* TiO2 [No. 62], (001) facet, slab thickness = 18.0 Å: GGA-PBEsol surface energy γ 0.79 J m⁻² [measured: TiO2 (rutile, P42/mnm): mean surface energy 2.2 J/m² (anhydrous surface)]
* MoSSe [No. 164], 2D sheet, 1L: r²SCAN computed E_g 1.78 eV [measured: MoSSe (P3m1): optical gap 1.78 eV (film, 1 layer, 0 K, photoluminescence of the neutral exciton)]
* ordered Al0.4In0.4Ga0.2As0.4Sb0.6 [No. 6]: r²SCAN mean In–neighbor distance (4 nearest neighbors) 2.726 Å, mean Al–neighbor distance (4 nearest neighbors) 2.590 Å
* PtNi2 [No. 164]: GGA-PBEsol density of electronic states g(E) within roughly 0.2 eV on either side of the Fermi level 1.581 states/eV per atom, mean Fermi velocity ⟨v_F⟩ 2.861 10⁵ m/s, DOS spin polarization near E_F -75.07 %, maximum local spin moment 0.737 μ_B
* Al2NP [No. 156], (11-20) facet, slab thickness = 5.2 Å: PW91 computed E_g 1.43 eV
* WSeTe [No. 186], 2D sheet, 1L: LDA (remark: doubtful) ionization energy 5.53 eV
* cubic perovskite SrHfO3: GGA-PBE highest Gamma-point phonon wavenumber of the calculated cell 845.0 cm⁻¹
* W2B [I4/mcm], Ta substituting for W, 1 in 16: GGA-PBEsol substitutional energy -0.52 eV
* TlSbPBr [No. 160]: PET-OMat-S (machine-learned potential) enthalpy of formation -0.32 eV per atom
* TaVO5 [No. 31], (100) facet, slab thickness = 7.5 Å: GGA-PBE surface energy γ 0.37 J m⁻²
* TaMoN2 [No. 164]: vdW-DF-cx density of electronic states g(E) within roughly 0.4 eV on either side of the Fermi level 0.418 states/eV per atom
* Li4Nb3Mn3Te2O16 [Cm]: PBE0 (remark: not the ground state) computed largest energy gap near the Fermi level 2.465 eV, computed E_gap (HOMO-LUMO) 2.465 eV, maximum local spin moment 4.162 μ_B
* Mo3Se5Te [No. 8], 2D sheet, 2L: rev-vdW-DF2 (remark: doubtful) CBM depth below vacuum 3.88 eV
* NaNO2 [No. 44], (010) facet, slab thickness = 8.1 Å: PBE0@PBE CBM depth below vacuum 3.35 eV
* alpha-PbO2-type SnO2, (001) facet, slab thickness = 5.3 Å: GGA-PBEsol CBM depth below vacuum 6.44 eV [measured: SnO2 (P42/mnm): electron affinity 4.8 eV]
* Pt2Mo-type VNi2, (001) facet, slab thickness = 3.8 Å: MEAM (force field) surface energy γ 2.43 J m⁻²
* SnSSe [No. 8]: r²SCAN+D3(BJ) computed largest energy gap near the Fermi level 1.038 eV, computed E_gap (HOMO-LUMO) 1.038 eV [measured: SnSSe (alloy, P-3m1): band gap 1.59 eV (nanostructure, diffuse reflectance)]
* ordered Al0.75Ga0.25N [No. 8]: LDA m_h* (harmonic average over directions) 0.681 m_e
* CdZnS2 [P3m1], neutral O interstitial, 36-atom cell, from the pure elements: GGA-PBEsol ΔE_f -0.29 eV
* ordered Mg0.5Zn0.5O [No. 65], (010) facet, slab thickness = 3.9 Å: GGA-PBEsol vacuum work function 4.76 eV
* ordered CdS0.4Se0.4Te0.2 [No. 119], (100) facet, slab thickness = 4.3 Å: HSEsol computed E_g 2.36 eV
* ordered Mg0.5Cd0.5Se [No. 31], (010) facet, slab thickness = 8.5 Å: HSE06@PBE computed minimum direct band gap 2.984 eV
* IrTe2 [No. 12], (100) facet, slab thickness = 10.1 Å: PET-OMat-S (machine-learned potential) surface energy γ 0.52 J m⁻²
* CrTaO4 [Cmmm], (100) surface, 6.5 Å film: GGA-PBEsol surface energy γ 1.43 J m⁻²